Computed values

SevenNet-l3i5 (machine-learned potential) predicts that Sr2Au in P-3m1 has an atomic volume of 44.3 Å³/atom.
PET-OMAD-S (machine-learned potential) predicts that Ag3B in P6322 (remark: doubtful: it relaxed to a cell whose proportions differ from the given one's by over 8%) has an atomic volume of 14.9 Å³/atom.
DFT-LDA predicts that TiCuGa2 in P4/mmm has an atomic volume of 13.6 Å³/atom.
DFT (PBEsol) predicts that LaZrPt2Ge2 in P-3m1 has an atomic volume of 19.6 Å³/atom.
MACE-MPA-0 (machine-learned potential) gives MgVN2 in R-3m an atomic volume of 9.3 Å³/atom.
WC gives InN in P-6m2 an atomic volume of 13.4 Å³/atom. In the lab, InN (P63mc) shows a volume of 15.39 Å³/atom (diffraction).
MACE-MPA-0 (machine-learned potential) predicts that MgLa2HfO6 in R-3 has an atomic volume of 13.3 Å³/atom.
DFT (PBEsol) predicts that BaSbO3 in C2/m has an atomic volume of 15.1 Å³/atom.
BLYP gives Pb2CdSnS4 in R3m an atomic volume of 27.5 Å³/atom.
DFT (PBEsol) predicts that VCu3 in Pm-3m has an atomic volume of 12.3 Å³/atom.
r2SCAN meta-GGA predicts that Mg4IrPtAl2 in P-6m2 has an atomic volume of 17.6 Å³/atom.
r2SCAN meta-GGA predicts that Ag2HgGeTe4 in I-42m (+1% biaxial strain in the (100) plane) has an atomic volume of 32.5 Å³/atom.
GFN1-xTB (tight binding) predicts that Ti6N in P-31m (+0.5% biaxial strain in the (0001) plane) has an atomic volume of 15.7 Å³/atom.
r2SCAN meta-GGA predicts that Mg3TaNb2N6 in C2/m has an atomic volume of 10.4 Å³/atom.
DFT (PBEsol) gives LaCeNi2O6 in R32 an atomic volume of 10.9 Å³/atom.
PET-OMat-S (machine-learned potential) predicts that Be2Zn2S3Se in Pm has an atomic volume of 17.9 Å³/atom.